Simulation summary

- La$_{2}$GeI$_{2}$ (space group No. 166): rev-vdW-DF2 theoretical density 5.42 g/cc, energy above the convex hull of competing phases -10 meV atom⁻¹
- Tl2ICl (space group Fm-3m): r²SCAN+rVV10 theoretical density 7.36 g/cc, energy above the convex hull of competing phases 39 meV atom⁻¹, cohesive energy per atom 2.80 eV/atom
- PtCs$_{4}$H$_{4}$ (space group No. 129): r²SCAN+rVV10 average volume per atom 42.9 A^3/atom
- Na$_{7}$SbS$_{6}$ (space group No. 146): r2SCAN net magnetic moment μ 0.00 μB per atom
- SnMgCa (space group No. 129): r2SCAN E$_{f}$ -0.63 eV/atom
- Al$_{2}$MgTe$_{2}$S$_{2}$ (space group No. 164): r2SCAN electron effective mass m* 0.35 m_0
- CdBa$_{2}$ (space group No. 139): phonons alone in PBEsol, at 300 K electron λ$_{mfp}$(300 K) 4.8 nm
- Pd$_{2}$Sr$_{2}$SiP (space group No. 187): r2SCAN E$_{f}$ -0.91 eV/atom
- hexagonal Laves phase Ir$_{3}$Mg$_{2}$Si: PBEsol E$_{f}$ -0.51 eV/atom
- Li$_{3}$AlF$_{6}$ (lithium hexafluoroaluminate) (space group No. 33): r2SCAN high-frequency dielectric constant 1.94
- PtBaP (space group No. 187): r²SCAN+rVV10 width of the energy window where the principal components of Re ε differ in sign 0.73 eV, chroma √(a*² + b*²) 21, lightness L* 80, a* (redness/greenness) -7, b* (yellowness/blueness) 19, minimum principal-axis plasma energy ħω_p,min 1.15 eV
- GeNbS4 (space group Amm2): r2SCAN largest atom-resolved magnetic moment 0.45 Bohr magnetons, saturation magnetization 0.00 T, magnitude of the spin polarisation P at the Fermi energy 0.0 %, energy of the lowest non-ferromagnetic order relative to the ferromagnetic state -4 meV per magnetic atom
- KN3 (space group C2/m): r2SCAN average volume per atom 20.3 A^3/atom [measured: KN3 (I4/mcm): volume 16.62 Å³/atom (diffraction)]
- Hg$_{3}$AgSbO$_{6}$ (space group No. 167): r2SCAN net magnetic moment μ 0.00 μB per atom
- CdNa$_{6}$O$_{4}$ (space group No. 186): r2SCAN average volume per atom 14.2 A^3/atom
- Cd2ZnTeO6 (space group P21/c): G0W0@r²SCAN offset of the lowest direct bandgap above the fundamental bandgap in one-shot GW before excitonic corrections 0.00 eV
- Mg3CAs (space group Pm-3m): r2SCAN E$_{f}$ -0.15 eV/atom
- PbAg (space group No. 187): r2SCAN theoretical density 10.73 g/cc, energy above the convex hull of competing phases 161 meV atom⁻¹, cohesive energy per atom 2.68 eV/atom, total DOS at the Fermi energy 0.32 per eV per atom
- PtThSi (space group No. 109): r2SCAN average volume per atom 21.4 A^3/atom
- TlI-type tin monosulfide: vdW-DF3-opt2 E$_{f}$ -0.53 eV/atom [measured: SnS (Pnma): formation enthalpy -100.42 kJ/mol, or -0.52039 eV/atom (298 K)]
- CsP4O6Cl (space group P6/mmm): r²SCAN+rVV10 average volume per atom 16.5 A^3/atom
- Nb$_{4}$LaKO$_{12}$ (space group No. 38): HSE06 theoretical energy band gap 3.45 eV
- KSbS2 (space group C2/c), temperature: 300: Boltzmann equation in PET-MAD, on a structure that the potential relaxed and DFT didn't relative weight of the Wigner coherence term in κ$_{lat}$ at 300 K (BTE with an ML interatomic potential) 14 %, 4-phonon scattering normalised by total scattering for heat-transporting modes at 300 K (phonon Boltzmann equation, MLFF) 11 %, κ-weighted median phonon MFP (MLIP, BTE, 300 K) 9.8 nm
- WInKO$_{4}$ (space group No. 12): r²SCAN+rVV10 E$_{f}$ -2.05 eV/atom